Computed values

r²SCAN+SOC gives Zr3AlC2 MAX phase (P63/mmc) an atomic volume of 16 A^3/atom.
r2SCAN gives IrO2 (P42/mnm) (-1.2% biaxial strain in the (110) plane) an atomic volume of 10 A^3/atom. When unstrained IrO2 (P42/mnm) is measured, the volume is 10.68 Å³/atom (diffraction).
r2SCAN predicts that MgCeCo2P2 (P-3m1) has an atomic volume of 15 A^3/atom.
PBEsol predicts that orthorhombic HfPdAuIn (Imm2) has an atomic volume of 18 A^3/atom.
MACE-MPA-0 (machine-learned potential) gives rhombohedral CrWF₆ (R-3) an atomic volume of 15 A^3/atom.
PET-OMAD-S (machine-learned potential) predicts that CrB4 (Pnnm) has an atomic volume of 7 A^3/atom. As measured, CrB4 (Immm) has a volume of 7.48 Å³/atom (293 K, diffraction).
LDA gives monoclinic BiAsTe₃ (Cm) an atomic volume of 31 A^3/atom.
rVV10+U predicts that tetragonal Li₂AlBSe₄ (I-4) has an atomic volume of 21 A^3/atom.
HSE06 predicts that cubic MnGa (P2₁3) (remark: doubtful) has an atomic volume of 17 A^3/atom.
r²SCAN-L predicts that tetragonal MgNi (P4/mmm) has an atomic volume of 14 A^3/atom.
PBEsol gives tetragonal ScRuCo₂C (P4/mmm) ((001)-plane biaxial strain: +1%) an atomic volume of 12 A^3/atom.
HISS+SOC predicts that monoclinic BaCu₂Al (C2/m) has an atomic volume of 23 A^3/atom.
optB88-vdW predicts that tetragonal Rb₃Cd₂Cl₇ (I4/mmm) has an atomic volume of 31 A^3/atom.
PBEsol gives hexagonal Ti₃Mo₃Ge₂Si (P-62m) an atomic volume of 15 A^3/atom.
r2SCAN gives Sr2AuSb (P4/mmm) an atomic volume of 31 A^3/atom.
PBEsol predicts that orthorhombic Ta₃MoW₄ (Cmmm) has an atomic volume of 16 A^3/atom.
HSE06 gives monoclinic Zr₂Co₂NiPd (C2/m) an atomic volume of 14 A^3/atom.
PBEsol gives CrCoPd2 (P4/mmm) (remark: doubtful) an atomic volume of 13 A^3/atom.
PBEsol gives GaAl3As3P (R3m) an atomic volume of 22 A^3/atom.
CAM-B3LYP predicts that monoclinic ZnGePSb (Cc) has an atomic volume of 24 A^3/atom.
PBEsol gives rhombohedral Nb₂Ni₃Co (R-3m) an atomic volume of 12 A^3/atom.
r2SCAN gives Ta8AlGaGe2 (P422) (-1.2% biaxial strain in the (001) plane) an atomic volume of 17 A^3/atom.
r²SCANh predicts that rhombohedral In₄AlAs₅ (R3m) has an atomic volume of 27 A^3/atom.
LDA gives rhombohedral In₂Al₅As₆Bi (R3m) an atomic volume of 25 A^3/atom.